| crystal | space group | system | functional | theoretical band gap [eV] | lab value |
|---|---|---|---|---|---|
| MgLaAg2Cu2 | P-3m1 | lattice parameters set to MgLaAg2Zn2 values | HSE06 | 0.0 | - |
| CdHgZn2S4 | Cm | at 2 gigapascals | MS0 | 1.4 | - |
| HgCl | I4/mmm | - | GLLB-SC | 4.2 | band gap 3.5 eV |
| LiH2I | Pmmn | - | BEEF-vdW | 4.3 | - |
| AlGaSb2O8 | P2 | - | DD-r2SCANH | 4.9 | - |
| Ti2TaMo3 | Cmmm | uniaxial strain ε = -1% along [100] | r2SCAN+SOC | 0.0 | - |
| TiTa5 | C2/m | - | OFR2 | 0.0 | - |
| Rh5Pt | Cmmm | - | HSE06 | 0.0 | - |
| beta-cristobalite AlPO4 | - | - | HSE06 | 7.1 | AlPO4 (phase not stated): optical gap 8.1 eV |
| KAs4O6Cl | P6/mmm | - | r2SCAN0 | 5.7 | - |
| GaAl3N4 | P-43m | (111)-plane biaxial strain: +1.5% | B3LYP | 5.0 | Al0.75Ga0.25N (alloy, wurtzite, P63mc): band gap 5.25 eV (film, 300 K, deep-UV photoluminescence) |
| PtTe | R-3m | biaxially strained by +1.6% in the (0001) plane, cell otherwise fixed | r2SCAN+D3(BJ) | 0.0 | unstrained PtTe (R-3m): band gap 0 eV (a metal, no gap) |
| 1T-HfSe2 | P-3m1 | - | HSE06+D3(BJ) | 0.8 | band gap 1.1 eV |
| CaB2HfO6 | R-3c | biaxially strained by -3.6% in the (0001) plane, cell otherwise fixed | PBE0+SOC | 7.8 | - |
| In2AlGaTe2Se2 | P1 | - | LDA | 0.5 | - |
| ZB InP | - | +3.6% [110]/[001] shear strain | HLE17 | 0.8 | unstrained InP (sphalerite, F-43m): band gap 1.35 eV (at Γ) |